LiCl$_2$ (P$\bar{1}$, triclinic) | r2SCAN+rVV10 | V/N: 20.8 Å³ per atom
ZrNp$_2$Li$_3$S$_6$ (C2/m, monoclinic) | r2SCAN | V/N: 20.3 Å³ per atom
PuInSrBr$_6$ (P$\bar{3}$1c, trigonal) | r2SCAN+rVV10 | V/N: 37.7 Å³ per atom
Pa2AmO7 (R-3m) | r2SCAN | V/N: 13.4 Å³ per atom
Sr6As2PSe (P21/c) | r2SCAN+rVV10 | V/N: 33.7 Å³ per atom
NpAgBaO$_5$ (C2/c, monoclinic) | r2SCAN | V/N: 17.8 Å³ per atom
IrSrTeO$_6$ (P$\bar{3}$1c, trigonal) | r2SCAN | V/N: 14.3 Å³ per atom
SnInRu$_2$ (Fm$\bar{3}$m, cubic) | r2SCAN | V/N: 16.3 Å³ per atom
C$_{22}$H$_{14}$N$_2$ (P$\bar{1}$, triclinic) | r2SCAN+rVV10 | V/N: 10.5 Å³ per atom [expt.: volume = 11.31 Å³/atom (173 K, diffraction)]
LaCsGeS$_4$ (P2$_1$/m, monoclinic) | r2SCAN+rVV10 | V/N: 28.4 Å³ per atom
CrB4 (Immm) | r2SCAN | V/N: 7.4 Å³ per atom [expt.: volume = 7.45 Å³/atom (diffraction)]
AgCa$_3$ (Pnma, orthorhombic) | r2SCAN | V/N: 34.4 Å³ per atom
AuFe$_4$Ta (F$\bar{4}$3m, cubic) | r2SCAN | V/N: 13.4 Å³ per atom
GaIn$_3$Ba (I4mm, tetragonal) | r2SCAN | V/N: 28.1 Å³ per atom
Zr$_2$CuNaF$_{11}$ (P$\bar{1}$, triclinic) | r2SCAN | V/N: 14.0 Å³ per atom
Cd$_3$AcP$_3$ (P6$_3$/mmc, hexagonal) | r2SCAN+rVV10 | V/N: 25.0 Å³ per atom